DFT results

We ran WC on InSc₃N₄ (R3̄m, No. 166) (uniaxial strain ε = -1.5% along [11̄00]) and found that its strain-induced change in total energy is 3.023 meV per atom and its uniaxial tensile stress (negative in compression) is -5.567 GPa. When Zn₂Hg₂S₃Se (P3m1, No. 156) is calculated with LDA (remark: doubtful: it includes the strain energy of another functional's geometry), the E_f is -0.48 eV per atom. We ran SevenNet-0 (machine-learned potential) on a two-dimensional crystal of NbS₂ and found that its in-plane ⟨Y_2D⟩ is 72.66 N/m. We ran rev-vdW-DF2+U on CuVI₂F (C2/m, No. 12) and found that its net spin moment is 0.00 μ_B/atom. When LaAs (P6₃/mmc, No. 194) (initial structure: NiAs type) is calculated with PBE, the isotropic shear modulus μ (Hill approximation) is 32.72 GPa, the modulus of elasticity (Hill average) is 83.33 GPa and the energy relative to the rock-salt phase is 201.8 meV per atom. When marcasite-type NiSb₂ (-1.5% isotropic strain within the (010) plane) is calculated with r2SCAN, the calculated energy gap is 0.00 eV. When Ga₂AsBi (P4̄m2, No. 115) is calculated with PBEsol, the electronic density of states near the Fermi level (within about 0.2 eV) is 0.413 states/eV per atom and the average v_F is 10.10 10⁵ m/s. We ran SevenNet-l3i5 (machine-learned potential) on LiNa₂S₃ (Amm2, No. 38) (-1% isotropic strain within the (001) plane) and found that its strain-induced change in total energy is 0.662 meV per atom and its mean in-plane stress σ_∥ (positive = tensile) is -0.509 GPa. When GeCrTe3 (R-3) (+1% biaxial strain in the (0001) plane) is calculated with SevenNet-l3i5+D3(BJ) (machine-learned potential), the strain-induced change in total energy is 1.246 meV per atom and the mean in-plane stress σ_∥ (positive = tensile) is 0.727 GPa. When Ta₂ScYO₈ (P2, No. 3) is calculated with PBEsol0, the calculated lowest direct bandgap is 6.524 eV. We ran PBEsol+U on BiMn₂SrO₆ (I4mm, No. 107) (uniaxial strain ε = -3.6% along [100]) and found that its electronic density of states near the Fermi level (within about 0.2 eV) is 0.107 states/eV per atom, its spin polarisation in the vicinity of the Fermi level is 100 % and its maximum local spin moment is 3.552 μ_B. When FeCrBr₄ (Cm, No. 8) is calculated with LAK (remark: doubtful: it includes the strain energy of another functional's geometry), the E_f is -1.02 eV per atom. When TiWO₄ (Cmmm, No. 65) (-1% isotropic strain within the (010) plane) is calculated with PET-OMat-S (machine-learned potential) (remark: doubtful: it relaxed to a cell whose proportions differ from the given one's by over 8%), the strain-induced change in total energy is 3.279 meV per atom and the mean in-plane stress σ_∥ (positive = tensile) is -4.774 GPa. We ran PBE on 4H-SiC (+3% isotropic strain within the (0001) plane) and found that its lattice strain Δd/d_0 of the (0001) planes is -0.524 %. When CdI2-type SnSe₂ (-1.5% isotropic strain within the (0001) plane) is calculated with PBE+D3(BJ), the cell length a is 3.784 Å, the lattice constant c is 6.105 Å, the ρ_calc is 6.069 g/cm³, the mean NN distance is 2.716 Å, the shortest Se nearest-neighbour distance is 2.716 Å and the longest Se–neighbour distance in the first coordination sphere is 2.716 Å. When unstrained SnSe2 (P-3m1) is measured, a = 3.807, c = 6.128 Å (diffraction). When unstrained SnSe2 (trigonal, P-3m1) is measured, the density is 6.01 g/cm³. When ferroelectric LiNbO3 (R3c) (started as Cc) is calculated with RPBE (remark: doubtful: it includes the strain energy of another functional's geometry), the E_f is -2.47 eV per atom. Experiment gives LiNbO3 (R3c) a formation enthalpy of -1338 kJ/mol.